DFT results

Task: estimate the hybrid DFT (HSE06) result for TaPt2S4Te2 in C2/m (+3% biaxial strain in the (001) plane) (remark: doubtful: the run may have ended in a false, metastable or unconverged electronic or spin state).
Answer: average DOS within approximately ±0.2 eV of the Fermi level 0.280 states/eV per atom

Task: estimate the rVV10 result for HfReS2Se2 in P-3m1.
Answer: elastic stiffness constant C13 17.15 GPa, elastic stiffness constant C33 48.32 GPa, elastic stiffness constant C44 15.27 GPa, largest local spin magnetic moment μ_spin 0.681 μB and isotropic Poisson ratio (VRH) 0.296

Q: What does DFT (LDA) give for calcite-type manganese carbonate (+1% uniaxial deformation along [0001]) (remark: doubtful)?
A: The hole conductivity effective mass (directional harmonic mean) is 3.043 m₀.

Task: estimate the DFT (r2SCAN) result for cubic LiZrPdTl in P-43m.
Answer: ρ 9.477 g/cm3, average nearest-neighbor distance ⟨d_NN⟩ 2.733 angstrom, unit-cell edge length a 6.593 angstrom and mean Tl-site bond distance (CN = 8) 2.859 angstrom

Task: estimate the r²SCAN+rVV10 result for VTe2 in P63mc (remark: doubtful).
Answer: V/N 26.5 Å3/atom
In the lab, VTe2 (C2/m) shows a volume of 24.47 Å³/atom (diffraction).

Q: What does AM05 give for ZnLuAlSe4 in I-4?
A: The formation energy from the elements is -0.99 eV atom⁻¹.

Task: estimate the DFT-PBEsol result for trigonal Nb2Ti3V4 in P-3m1 (+1% (0001) biaxial strain).
Answer: average DOS within approximately ±0.2 eV of the Fermi level 1.215 states/eV per atom, strain energy 1.691 meV per atom and average in-plane stress (σ_xx + σ_yy)/2 (tensile > 0) 1.758 GPa

Task: estimate the DFT (r2SCAN) result for trigonal TiNi2Si6 in P-3m1 (-2% (0001) biaxial strain).
Answer: unit-cell edge length a 3.621 angstrom, lattice parameter c 10.82 angstrom, ρ 4.509 g/cm3, average nearest-neighbor distance ⟨d_NN⟩ 2.329 angstrom, minimum first-shell coordination distance d_min of Ti 2.576 angstrom and longest Ti bond length in the first coordination shell 2.749 angstrom